Calculated properties

CuZn2AlSe4 [I-4, No. 82]
functional: r²SCAN+rVV10
volume: 22 Å³/atom

LiGdS2 [R-3m, No. 166]
functional: DFT-r2SCAN
volume: 21 Å³/atom

TaOF3 [Cmcm, No. 63]
functional: DFT-r2SCAN
volume: 13 Å³/atom

BaMnSb2 [Imm2, No. 44]
functional: DFT-r2SCAN
volume: 31 Å³/atom
experimental value: BaMnSb2 (I4/mmm): volume 31.22 Å³/atom (diffraction)

HfW2O6 [P42/mnm], no spin
functional: DFT-r2SCAN
volume: 12 Å³/atom

Li2CaSnS4 [I-42m]
functional: r²SCAN+rVV10
volume: 21 Å³/atom

Pd3Pb2S2 [Imma, No. 74]
functional: DFT-r2SCAN
volume: 21 Å³/atom

AlBr3 [P2_1/c, No. 14]
functional: DFT-r2SCAN
volume: 36 Å³/atom
experimental value: volume 34.16 Å³/atom (293 K, diffraction)

Cs5Sr2F9 [C2/m, No. 12]
functional: DFT-r2SCAN
volume: 24 Å³/atom

Sr2NiIrO6 [I4/m]
functional: DFT-r2SCAN
volume: 12 Å³/atom

Sr2ZnTl [Fm-3m, No. 225]
functional: DFT-r2SCAN
volume: 32 Å³/atom

CsTiCl4 [Cmcm, No. 63]
functional: r²SCAN+U+rVV10
volume: 31 Å³/atom